Q: What does PBE0 give for GaAl₃N₄ (gallium aluminum nitride) in Pm, monoclinic?
A: The enthalpy of formation is -1.3 eV atom⁻¹.

Task: estimate the r2SCAN+rVV10 result for HgZn₂Te₃ (mercury zinc telluride) in Cc, monoclinic.
Answer: enthalpy of formation -0.4 eV atom⁻¹

Q: What does HSEsol give for RuGa₁₅Bi₈P₈ (ruthenium gallium bismuth phosphide) in P1, triclinic?
A: The enthalpy of formation is -0.2 eV atom⁻¹.

Q: What does r²SCAN give for In8(BF6)(AsF6)7 in R-3?
A: The enthalpy of formation is -2.2 eV atom⁻¹.

Task: estimate the r²SCAN result for InAlO2 in R-3m (no spin).
Answer: enthalpy of formation -1.6 eV atom⁻¹

Q: What does HSE06 give for In1 Mg2 N4 Sb1 in Pmn2₁, orthorhombic?
A: The enthalpy of formation is -0.3 eV atom⁻¹.

Q: What does r2SCANh give for Ba₇SrTa₁₆O₄₈ (barium strontium tantalum oxide) in P3̄1m, trigonal?
A: The enthalpy of formation is -3.3 eV atom⁻¹.

Task: estimate the r2SCAN+rVV10 result for CdZnTe₂ (cadmium zinc telluride) in I4̄2d, tetragonal.
Answer: enthalpy of formation -0.5 eV atom⁻¹

Q: What does r²SCAN give for CaFeSi (calcium iron silicide) in Pm, monoclinic (spin polarization neglected)?
A: The enthalpy of formation is -0.2 eV atom⁻¹.

Q: What does r²SCAN give for calcite-type cadmium carbonate?
A: The enthalpy of formation is -1.5 eV atom⁻¹.
When it is measured, the formation enthalpy is -750.6 kJ/mol.

Q: What does r²SCAN give for IrGa₃ intermetallic in P4₂/mnm, tetragonal?
A: The enthalpy of formation is -0.4 eV atom⁻¹.
Experiment gives it a formation enthalpy of -165 kJ/mol (298 K, direct synthesis calorimetry).

Q: What does HSE06 give for As2 Cu5 O10 in P1̄, triclinic?
A: The enthalpy of formation is -1.0 eV atom⁻¹.

Q: What does r²SCAN give for monoclinic Rb₂KYF₆?
A: The enthalpy of formation is -3.6 eV atom⁻¹.

Task: estimate the r²SCAN result for YPt₂Sn intermetallic in P6₃/mmc, hexagonal.
Answer: enthalpy of formation -1.1 eV atom⁻¹

Task: estimate the r2SCAN+rVV10 result for indium(III) selenide in P1, triclinic (spin polarization neglected).
Answer: enthalpy of formation -0.7 eV atom⁻¹
As measured, In2Se3 (phase not stated) has a formation enthalpy of -82 kcal/mol (298 K).

Q: What does r2SCAN+rVV10 give for Nb3O2Te4 in C2/m?
A: The enthalpy of formation is -1.2 eV atom⁻¹.